Calculated properties

At the r2SCAN level, tetragonal Ba9In4 (space group I4/m, tetragonal) shows a mean energy of a set of vacancies of 0.81 eV.

According to r2SCAN, Ta2CoB2 (space group P4/mbm) has a volume of 11.2 Å³/atom.

At the r2SCAN+rVV10 level, the (2 0 1) facet of cubic Ta6ReAu (space group Pm-3, cubic) shows a surface energy of 3.33 J/m2.

At the r2SCAN level, Re2C (space group P63/mmc) shows a bulk modulus of 426 GPa. When Re2C (P63/mmc) is measured, the bulk modulus is 375 GPa (single crystal, single-crystal XRD under compression).

According to a learned potential (on structures that it relaxed and DFT didn't), rhombohedral ordered In1.5Al0.5O3 (space group R-3, rhombohedral) (ion: Cu, by: interstitial, directions: 1) has a migration barrier for interstitial Cu along the easiest path, by a learned potential of 0.73 eV.

At the r2SCAN level, the (1 3 0) facet of tetragonal Y4HfN5 (space group I4, tetragonal) shows a work function of 1.74 eV.

According to r2SCAN with spin-orbit coupling, rhombohedral Ag3BiSe3 (space group R3c, rhombohedral) has a spin splitting at the valence edge in r2SCAN of 5 meV, a linear coefficient of the valence edge's spin splitting in r2SCAN of 0.24 eV Å, a share of Rashba's pattern in the valence edge's spins in r2SCAN of 100 %, a share of the valence edge's spins on one axis in r2SCAN of 50 % and an overall share of the valence edge's spins on one axis in r2SCAN of 50 %.

At the r2SCAN level, cubic BaPtGe (space group P213, cubic) shows a net moment of 0.00 μB/atom.

At the r2SCAN+rVV10 level, the (1 0 0) facet of tetragonal CuHg2AlS4 (space group I-42m, tetragonal) shows a surface energy of 0.59 J/m2.

At the BEEF-vdW level, the F interstitial in orthorhombic Cu7Ag (space group Pmmm, orthorhombic) shows a volume that one added F atom takes up of 17.3 Å³ and a change of the cell's net moment with one F atom added of 0.00 μB.

According to r2SCAN+U, triclinic LiV4O10 (space group P1, triclinic) has an energy of formation of -2.33 eV/atom.

According to r2SCAN, cubic La3Ni6Si2 (space group Im-3m, cubic) has a shear modulus of 52 GPa and a Young's modulus of 134 GPa.

According to r2SCAN+rVV10, La2InTe (space group R-3m) has a density of 6.26 g/cm³, an energy above competing phases of 103 meV/atom, a cohesive energy of 4.56 eV/atom and a states at Fermi level of 0.52 per eV per atom.

At the HSE06 level, In2GeS (space group I-42d) shows a calculated least direct gap of 0.62 eV and a calculated band gap with spin-orbit coupling of 0.60 eV.

According to r2SCAN, Zr3Ni2Ge3 (space group Cmcm) has a volume of 16.4 Å³/atom.

At the r2SCAN+rVV10 level, Hg3In2Se6 (space group C2) shows a volume of 28.3 Å³/atom.

At the the study of doping limits (r2SCAN, against HSE06's band edges) level, HP3-SiS2 shows a n-type doping limit below the conduction-band bottom of 0.00 eV, a p-type doping limit above the valence-band top of -0.14 eV and a higher doping limit of 0.00 eV.

According to r2SCAN, monoclinic Hf24Ge24N (space group Pm, monoclinic) (spin-unpolarized) has a density of 11.38 g/cm³, a cohesive energy of 5.78 eV/atom and a states at Fermi level of 0.264 per eV per atom.

According to r2SCAN, the (1 1 0) facet of tetragonal MgCu2Ga3 (space group P4mm, tetragonal) has a surface energy of 0.92 J/m2.

According to r2SCAN+rVV10, orthorhombic Y3Te2 (space group Pnma, orthorhombic) has a shear modulus of 40 GPa and a Young's modulus of 100 GPa.

According to r2SCAN+rVV10, AgHg2GaS4 (space group I-42m) has a net moment of 0.00 μB/atom.

According to r2SCAN, the (0001) facet of alpha-Sc has a surface energy of 1.29 J/m2.

At the r2SCAN level, the (1 0 0) facet of monoclinic Sc3TeSe (space group P21/m, monoclinic) shows a work function of 2.93 eV.

At the r2SCAN+rVV10 level, orthorhombic K3TaSe4 (space group Pnma, orthorhombic) shows a net moment of 0.00 μB/atom.

At the PBEsol level, Hf4BN2 (space group Cmcm) shows a net moment of 0.00 μB/atom.

According to r2SCAN, Ti5Sn (space group Cmmm) has a density of 5.52 g/cm³, an energy above competing phases of 19 meV/atom, a cohesive energy of 4.66 eV/atom and a states at Fermi level of 0.60 per eV per atom.

At the r2SCAN+rVV10 level, orthorhombic Ge4S9 (space group Pca21, orthorhombic) shows a bulk modulus of 13 GPa.

At the r2SCAN level, the Al interstitial in monoclinic ordered NiGe0.25Si0.75 (space group P21/m, monoclinic) (remark: with one Ni atom pushed out of its site, with the framework broken) shows a binding energy of one added Al atom of -1.65 eV.

At the r2SCAN level, the (112) surface of LaPd2Ga2 (space group P4/nmm) shows a surface energy of 1.08 J/m2.

According to r2SCAN, cubic MgZrF6 has a net moment of 0.00 μB/atom.

At the r2SCAN+rVV10 level, hexagonal CaNi3Al2 (space group P6/mmm, hexagonal) shows an energy of formation of -0.45 eV/atom.

According to r2SCAN+rVV10, orthorhombic ScPtSi (space group Pnma, orthorhombic) has a net moment of 0.00 μB/atom.